[HSE06@PBE] BiZrBaNaO6 [No. 129]: calculated VBM–CBM gap = 2.85 eV
[r2SCAN+rVV10] Ga2PAs [No. 31]: calculated VBM–CBM gap = 1.57 eV [experiment: Ga2PAs (alloy, F-43m): band gap 2.0 eV (300 K)]